Calculated properties

formula & space group & system & functional & remark & result & observed \\
\hline
PbZnSSe & P3m1 & on the lattice of PbCdSSe & HSEsol & - & calculated band gap 1.54 eV & - \\
ZrCo$_{4}$Al$_{8}$ & I4/mmm, no. 139 & - & SevenNet-0 (machine-learned potential) & - & shear modulus (Hill average) 47.42 GPa; Young's modulus (Hill average) 127.0 GPa; elastic constant C11 238.7 GPa; elastic constant C12 104.8 GPa; elastic constant C13 81.35 GPa; elastic constant C33 186.6 GPa & - \\
TiSiC$_{2}$ & P6$_{3}$mc, no. 186 & - & PET-OMat-S (machine-learned potential) & - & shear modulus (Hill average) 75.41 GPa; Young's modulus (Hill average) 197.6 GPa; elastic constant C11 317.9 GPa; elastic constant C12 108.9 GPa; elastic constant C13 90.64 GPa; elastic constant C33 343.9 GPa & - \\
InGaAlP3 & P3m1 & - & r2SCAN & - & mean electron mass 0.14 electron masses & - \\
RbAgNiF$_{5}$ & Imma, no. 74 & - & PBE+U & - & largest spin moment on one atom 1.810 μB & - \\
rock-salt tin arsenide & - & - & PET-OMAD-S (machine-learned potential) & - & shear modulus (Hill average) 29.37 GPa; Young's modulus (Hill average) 77.20 GPa; elastic constant C11 134.7 GPa; elastic constant C12 36.55 GPa; elastic constant C44 20.56 GPa; Poisson's ratio (Hill average) 0.314 & - \\
scandium tantalate (ScTaO$_{4}$) & P2$_{1}$, no. 4 & in the YTaO$_{4}$ lattice & PBEsol & doubtful & hole mass (harmonic mean over directions) 1.911 m_e & - \\
ilmenite-type lithium niobate & - & external pressure of 12 GPa & PBEsol & - & calculated smallest direct gap 3.903 eV & LiNbO3 (R3c) at ambient pressure: smallest direct gap 4.12 eV (optical absorption) \\
MgZnO2 & Cmmm & -0.8% biaxial strain in the (001) plane & PBE+D3 & without LO-TO splitting & top optical phonon 598 cm⁻¹ & - \\
In2AlGaN4 & P3m1 & - & PBEsol & - & lattice constant a 3.330 Å; lattice constant c 10.95 Å; density 6.037 g/cm³; mean distance to the nearest neighbour 1.973 Å & - \\
copper scandium oxide (CuScO$_{2}$) & P$\bar{6}$m2, no. 187 & external pressure of 5 GPa & PBEsol & - & volume 11.7 Å³ per atom & CuScO2 (P63/mmc) at ambient pressure: volume 12.78 Å³/atom (200 K, diffraction) \\
InGaSTe & Pmn2$_{1}$, no. 31 & +3% strain along the [100] axis, no transverse cell relaxation & PBEsol & - & hole mass (harmonic mean over directions) 0.477 m_e; energy relative to the unstrained cell 4.684 meV/atom; uniaxial stress, positive in tension 2.050 GPa & - \\
SnPbO2 & P4mm & -1.5% biaxial strain in the (001) plane & HSE06 & - & calculated band gap 0.90 eV & - \\
Sn2SSe & Pmn21 & - & PET-MAD-S 1.6 (machine-learned potential) & doubtful: it includes the strain energy of another functional's geometry & energy of formation -0.47 eV per atom & - \\
VW$_{4}$Ge$_{3}$Si$_{7}$ & Cm, no. 8 & (100) in-plane biaxial strain of -1.2% & PET-OMat-S (machine-learned potential) & - & volume 13.8 Å³ per atom & - \\
CaCdBr$_{4}$ & P2/m, no. 10 & ε_[001] = +3%, uniaxial & PET-OMAD-S+D3(BJ) (machine-learned potential) & - & volume 28.4 Å³ per atom & - \\